formula	symmetry	case	functional	remark	atomic volume [Å³/atom]	experiment
MgCdHg<sub>2</sub>Se<sub>4</sub>	Pm	-	PET-MAD-S 1.6 (machine-learned potential)	-	28.7	-
diplatinum silicide (Pt<sub>2</sub>Si)	Fm-3m	-	vdW-DF3-opt1	-	15.5	Pt2Si (I4/mmm): volume = 15.49 Å³/atom (diffraction)
CaAu<sub>2</sub>P<sub>4</sub>	I4/mmm	-	hybrid DFT (HSE06)	-	20.9	-
VW<sub>2</sub>S<sub>4</sub>	C2/m	-	DFT (r2SCAN)	-	16.6	-
Mg3Zn3S4Te2	P3m1	-	hybrid DFT (HSE06)	-	24.4	-
Ruddlesden-Popper K<sub>3</sub>Zn<sub>2</sub>F<sub>7</sub>	-	-	DFT-PBEsol	-	14.5	volume = 14.54 Å³/atom (diffraction)
RbNaS	P4/nmm	-1% uniaxial deformation along [001]	DFT (LDA)	-	25.8	unstrained RbNaS (P4/nmm): volume = 27.78 Å³/atom (diffraction)
Ga<sub>3</sub>AlP<sub>3</sub>Sb	R3m	-	DFT-PBEsol	-	22.2	-
ZrCuSi	P-6m2	-	TM	doubtful: it relaxed to a cell whose proportions differ from the given one's by over 8%	15.4	-
Cd4SSe2Te	R3m	-	SOGGA11	-	23.6	-
Au2Ga2SeS3	Cm	-	r2SCAN+D3(BJ)	-	23.8	-
HPbSeBr	C2/m	-	rVV10	-	26.1	-
SrCuTeF	P4/nmm	-1.2% uniaxial deformation along [100]	DFT (LDA)	-	19.1	-
Ag<sub>3</sub>Al	Cmmm	-	DFT-PBEsol	-	16.3	-
Cu<sub>2</sub>FeI<sub>4</sub>	I-42m	-	HISS	-	32.7	-
Al<sub>4</sub>Se<sub>3</sub>S<sub>3</sub>	Cm	-1% uniaxial deformation along [001]	HSE06+D3(BJ)	-	20.2	-